formula  symmetry  experiment  functional  remark  bulk over shear modulus  longitudinal sound speed [km/s]  transverse sound speed [km/s]  mean sound speed [km/s]  Debye temperature [K]  minimum lattice thermal conductivity [W/(m K)]
Ca2YScS4  P2/m, No. 10  -  r2SCAN  metallic, and in good metals electrons carry most of the heat  1.47  6.70  4.00  4.43  478  1.1
BaMnFeF7  C2/c, No. 15  -  r²SCAN+U  -  2.63  4.69  2.35  2.64  330  0.92
T′-Pr2CuO4  I4/mmm  Debye temperature = 361 K (single crystal, calorimetric, small-mass calorimetry)  r2SCAN  -  2.19  5.82  3.10  3.46  427  1.1
SnNb(PO4)2  C2/m, No. 12  -  r2SCAN  -  1.94  5.38  2.97  3.31  412  1.1
ZrFeP  Pnma, No. 62  -  r2SCAN  metallic, and in good metals electrons carry most of the heat  1.55  6.59  3.88  4.30  525  1.3
Ag3SeF  R3, No. 146  -  r2SCAN  -  4.00  2.94  1.27  1.44  157  0.41
CsAlCl4  Pnma  -  r²SCAN+rVV10  -  2.70  2.74  1.36  1.53  145  0.31
RbBiGeS4  P21/c  -  r²SCAN+rVV10  -  1.51  3.10  1.84  2.04  203  0.42